Computed values

According to MACE-MPA-0 (machine-learned potential), Ta2MoN3 in R32 has a bulk modulus B0 of 390 GPa.
At the PBE level, a (001) film of TiC (about 9 Å thick, with Mo for the outermost Ti) shows a N(E) within ~0.2 eV of EF of 0.546 states/eV per atom.
At the RPBE level, the (11-20) surface plane of gallium oxide in R-3, No. 148 (film 7.6 angstroms in thickness) (remark: doubtful: it includes the strain energy of another functional's geometry) shows a γ_surf of 0.91 J m⁻².
According to PBEsol, the (110) surface plane of face-centered cubic cesium (film 16.1 angstroms in thickness) has a workfunction of 2.00 eV. As measured, Cs (bcc, Im-3m) has a work function of 2.18 eV (single crystal, (110) face).
At the PBEsol level, the (100) surface plane of titanium dioxide(B) (film 5.8 angstroms in thickness) shows a mean distance to the closest neighbouring atom of 1.836 Å, a vertical distance between the film's topmost and bottommost nuclei of 4.079 Å and a shortest interatomic contact of 1.784 Å.
At the PBE level, a neutral Co monovacancy in rhombohedral perovskite lanthanum cobaltite (calculated in a cell of 40 atoms) shows a mean radial displacement of the defect's first coordination shell (positive outward) of 0.094 Å and a largest atomic shift in the host crystal of 0.214 Å.
At the PBEsol level, a Zn atom occupying an Ag lattice site (site 2 of 2) in Ag₃In in Cmmm, No. 65 (1-in-24 doping, with +0.5% equibiaxial strain parallel to (110)) shows an a of 5.814 Å, a lattice parameter b of 5.881 Å, a unit-cell parameter c of 4.159 Å, a mean distance between the dopant and its 12 nearest neighbours of 2.909 Å and a ΔV/V (per-atom volumes) of -0.157 %.
According to PBEsol, Sn2Ge3Se2Te3 in Cm has a formation energy per atom of -0.20 eV/atom.
At the r2SCAN level, the (010) surface plane of Al₆P₂As₃Sb in Cm, No. 8 (film 12.1 angstroms in thickness) shows an electron affinity of 3.73 eV.
According to PBEsol, the (001) surface plane of MoPt2-type VNi₂ (film 7.5 angstroms in thickness) has a N(E) within ~0.2 eV of EF of 1.422 states/eV per atom.
At the LDA level, a sheet of BN in P-6m2 (1 layer) shows a calculated minimum direct energy gap of 4.522 eV. In experiments on BN (hexagonal (layered), P63/mmc), the smallest direct gap is 6.42 eV (film, 300 K, photocurrent excitation spectroscopy).
At the PBEsol level, a Si atom occupying an Al lattice site in a sheet of AlBP₂ (1 of 8 replaced) shows an electron affinity of 3.80 eV.
At the PET-MAD-S 1.6 (machine-learned potential) level, a neutral C monovacancy in LaB₅C in P4mm, No. 99 (56-site supercell, all Δμ = 0 relative to the elemental phases) shows a defect formation energy of 0.33 eV.
At the HSE06 level, a film with its surfaces parallel to the (110) planes of silver gallium sulfide (thickness: approx. 8 Å, indexing: ordered cell) shows an electron affinity of 3.93 eV.
According to LDA, the (110) surface plane of Fe₂CoPd in P4/mmm, No. 123 (film 3.8 angstroms in thickness) has a N(E) within ~0.2 eV of EF of 0.836 states/eV per atom, a spin polarization around the Fermi energy of -58.74 % and a maximum local spin moment of 2.812 μB.
According to r2SCAN, Ta₃Co₈Al in C2/m, No. 12 has a N(E) within ~0.4 eV of EF of 0.585 states/eV per atom.
According to LDA, the (110) surface plane of CsCl-type IrAl (film 10.5 angstroms in thickness) has a N(E) within ~0.2 eV of EF of 0.350 states/eV per atom.
At the WC level, the (001) surface plane of rutile-type chromium dioxide (film 5.8 angstroms in thickness) shows a maximum local spin moment of 2.622 μB.
According to PBE, Ba3ZrTiSnO9 in Amm2 (remark: doubtful) has a hole effective mass (harmonic mean over directions) of 1.353 m₀.
According to PBE0@PBE, ordered AlAs₀.₇₅P₀.₂₅ in P-43m, No. 215 has a calculated band gap of 2.65 eV.
At the rSCAN level, the (10-10) surface plane of tungsten mononitride in P6₃mc, No. 186 (film 10.1 angstroms in thickness) (remark: doubtful: it includes the strain energy of another functional's geometry) shows a γ_surf of 1.27 J m⁻².
According to PBE, a neutral As-on-Ga antisite in InGaAs2 in P3m1 (36-atom cell) has a mean radial displacement of the defect's first coordination shell (positive outward) of 0.103 Å and a largest atomic shift in the host crystal of 0.141 Å.
At the PBE level, the (110) surface plane of tantalum phosphide in I4₁md, No. 109 (film 5.9 angstroms in thickness) shows a workfunction of 3.88 eV.
According to PET-MAD-S 1.6 (machine-learned potential), the (11-20) surface plane of WMoC in P3m1, No. 156 (film 4.6 angstroms in thickness) has a γ_surf of 3.37 J m⁻².
According to RPBE, the (010) surface plane of YTaSi₂ in Pmc2₁, No. 26 (film 10.6 angstroms in thickness) has a calculated band gap of 0.00 eV.
According to PET-OMat-S (machine-learned potential), the (010) surface of Ge2STe in Cm (8.0 Å film) has a γ_surf of 0.21 J m⁻².
According to LDA, Bi substituting for Ge in PbSiGe2 in P-4m2 (1 in 16) has a N(E) within ~0.4 eV of EF of 0.183 states/eV per atom.
At the r2SCAN+D3(BJ)-ATM level, SbI3ClF7 in P1 shows a volume per atom of 24.3 Å3/atom.
At the PBE level, a neutral Au-on-Al antisite defect in Heusler MnAu₂Al (calculated in a cell of 32 atoms) shows a mean radial displacement of the defect's first coordination shell (positive outward) of 0.109 Å and a largest atomic shift in the host crystal of 0.109 Å.
According to r2SCAN, ordered BiSbSe₀.₅S₀.₅Te₂ in Cm, No. 8 has a volume per atom of 33.4 Å3/atom.
At the PBEsol level, the (0001) surface of TaGe2 in P6222 (4.5 Å film) shows a workfunction of 4.32 eV.
According to HSE06, Ba₂SrTi₃O₉ in P-3m1, No. 164 (remark: doubtful: it includes the strain energy of another functional's geometry) has a formation energy referenced to the Pm-3m phases of BaTiO₃ and SrTiO₃ of 4.218 meV per atom.